First-principles data

Crystal; Symmetry; System; measured; Functional; Bulk modulus [GPa]
TaNb2WRu2; P4mm; -; -; SevenNet-l3i5 (machine-learned potential); 200
Cs2LiAlI6; P4/mmm; -; -; PET-OMAD-S (machine-learned potential); 14
La2Pd4Ga3Al3; P6/mmm; -; -; PBEsol; 115
PdTe2; Pa-3; -; PdTe2 (trigonal layered CdI2-type, P-3m1): bulk modulus 62.9 GPa (powder, 300 K, high-pressure XRD); SevenNet-0 (machine-learned potential); 70
ZnO; -; -; bulk modulus 144 GPa (wurtzite, Voigt average from measured single-crystal stiffnesses); PBE; 128
L12 NbIr3; -; -; -; SevenNet-l3i5 (machine-learned potential); 311
CsCl-type PdCu; -; -; -; PET-OMat-S (machine-learned potential); 151
Ba3NP; Pm-3m; in the unit cell of Sr3NP; -; PBEsol; 90
TaNb4C5; C2/m; -; -; MACE-MPA-0 (machine-learned potential); 343
Au; -; -; bulk modulus 172 GPa (298 K, adiabatic, polycrystalline average); r2SCAN; 154
HfTi2N3; I4/mmm; -; -; SevenNet-0 (machine-learned potential); 288
Ti2HfCN2; I4/mmm; -; -; PBEsol; 276
In2Ga3As3Bi2; R3m; -; -; PET-OMat-S (machine-learned potential); 39
NbP; I41md; -; bulk modulus 207 GPa (synchrotron XRD in a diamond anvil cell); PET-OMat-S (machine-learned potential); 181
CdO; Fm-3m; -; bulk modulus 147 GPa (powder, high-pressure X-ray diffraction); PBE; 127
antifluorite Cu2S; -; -; -; PBE+D4; 112
Si; -; -; bulk modulus 99 GPa (diamond); modified Tersoff (force field); 101
Ge3As4; P-43m; -; -; PBEsol+D3(BJ); 62
ScInAl2N4; P3m1; -; -; PET-MAD-S 1.6 (machine-learned potential); 172
CdSe; Fm-3m; -; bulk modulus 74 GPa (6-coordinate, high-pressure phase); SCAN; 76
In4Sb3P; P-43m; -; -; PBE; 41
Sc3Ga2N5; C2/m; -; -; PBE; 194
BaSrPCl; P4/mmm; -; -; PET-OMat-S (machine-learned potential); 35
Ag2CuIn; P3m1; -; -; PET-MAD-S 1.6 (machine-learned potential); 79
YLuF6; P2/m; -; -; PET-MAD-S 1.6 (machine-learned potential); 86
Pt3PdGeSi3; Pm; -; -; PET-MAD-S 1.6 (machine-learned potential); 157
rocksalt LaN; Fm-3m; -; bulk modulus 135.5 GPa (powder, high-pressure XRD); PBE+D4; 127
TaMo2CN2; P-6m2; -; -; PET-OMAD-S (machine-learned potential); 338
Mo3Si5C8; P3m1; -; -; PET-MAD-S 1.6 (machine-learned potential); 211
GaAlBi2; R3m; in the unit cell of GaAlSb2; -; PET-OMat-S (machine-learned potential); 61
In6PAs5; P3m1; -; -; PET-OMat-S (machine-learned potential); 50
CdCuS2; P3m1; -; -; PET-OMat-S (machine-learned potential); 62